Simulation summary

Task: estimate the DFT-PBEsol result for SiGe₅N₈ [Pm, #6] (-0.75% isotropic strain within the (010) plane).
Answer: mean electron mass 0.29 electron masses

Task: estimate the DFT-r2SCAN result for In₃PAs₂ [Pmm2, #25] (+2% isotropic strain within the (001) plane).
Answer: lattice constant a 4.359 Å, lattice constant b 13.08 Å, lattice constant c 5.897 Å, density 5.188 g/cm³, mean distance to the nearest neighbour 2.614 Å and shortest distance from P to its first shell of neighbours 2.585 Å

Q: What does GFN1-xTB (tight binding) give for InGa₃Al₂P₆ (indium gallium aluminum phosphide) [Cm, #8] (remark: without LO-TO splitting)?
A: The top optical phonon is 394 cm⁻¹.

Q: What does HSEsol give for Ga₅BAs₆ [P3m1, #156] (+3% isotropic strain within the (101̄0) plane) (remark: doubtful: the gap is so narrow that the bands may be crossed or inverted)?
A: The calculated band gap is 0.11 eV.

Task: estimate the DFT-PBE result for GeSi₇ [R3m, #160] (in the unit cell of SnSi₇).
Answer: calculated smallest direct gap 1.163 eV

In the lab, HfO2 (P21/c) shows a volume of 11.53 Å³/atom (diffraction).
Q: What does DFT (LDA) give for rutile hafnium dioxide?
A: The volume is 12.1 Å³ per atom.

Task: estimate the revPBE result for Zn₂SbI [P6̄m2, #187] (0.5 GPa).
Answer: lowest optical phonon at the zone centre (negative if imaginary) 19.64 cm⁻¹

Experiment gives Fe (Im-3m) a saturation moment per atom of 2.22 μB (ground state).
Q: What does DFT-PBE give for bcc elemental iron?
A: The net moment is 2.18 μB per atom.